ordered Al0.6In0.4P0.6Sb0.4 (Cm) by r2SCAN meta-GGA => theoretical density 4.147 g/cm^3, avg. NN distance r_NN 2.475 Å, lattice parameter along the a axis 13.88 Å, b-axis length 4.187 Å, c 10.23 Å, lattice parameter β (conventional cell) 119.4 degrees
HfTeS2 (P2_1/m), 2D form, 1 layer by r2SCAN+rVV10 (remark: doubtful) => density of states N(E) averaged over approximately E_F ± 0.2 eV 0.095 states/eV per atom
Cd3SeTe2 (P3m1), Bi at the Te position (site 3 of 4), 1 in 12 by DFT (PBE) (remark: doubtful: the moment doesn't fit the electron count, so bands are partly filled on this k-mesh) => total magnetization of the cell 0.543 μB, largest single-site spin moment (m_max) 0.094 μB
SnSSe (P3m1), neutral S vacancy (site 2 of 4), 36-atom cell, from the pure elements by vdW-DF (remark: doubtful: it includes the strain energy of another functional's geometry) => ΔE_f 1.04 eV
ordered ZnSn0.75Ge0.25O3 (Cm) by DFT (PBE) (remark: doubtful: the cell and its end members may not have kept one structure) => mixing energy relative to ZnGeO3 and ZnSnO3 in the Ibam structure 3.712 meV per atom
tetradymite-type Bi2Se2Te, 2D form, 2 layers by HSE06@PBE => ionization potential 5.74 eV
PtPb4 (Ccce) by optB88-vdW (remark: without LO-TO splitting) => highest phonon wavenumber at q = 0 (without LO–TO splitting) 102 cm⁻¹
TiSnSe4 (Pmn2_1), 2D form, 1 layer by rVV10 => cleavage energy E_cl 0.38 J/m²
ordered SnS1.75Se0.25 (Pm), neutral S vacancy (site 6 of 7), 24-atom cell by PBE+D3(BJ) => mean outward NN displacement Δr around the defect 0.008 Å, maximum host-atom displacement 0.682 Å
1T'-MoTe2, 2D form, 2 layers by PBE+D3(BJ) => vacuum work function 4.44 eV; vs expt.: MoTe2 (1T' (monoclinic), P21/m): work function 4.5 eV (film, UPS)
TaNiSi (F-43m), (110) facet, 4.0 Å film by WC (remark: doubtful: it includes the strain energy of another functional's geometry) => surface energy per unit area 2.47 J/m²
ordered In0.5Ga0.25Al0.25As (R3m), neutral Ga-on-As antisite (next to 1 Al and 3 In), 32-atom cell by DFT (PBEsol) (remark: doubtful) => total magnetization of the cell 0.172 μB, largest single-site spin moment (m_max) 0.022 μB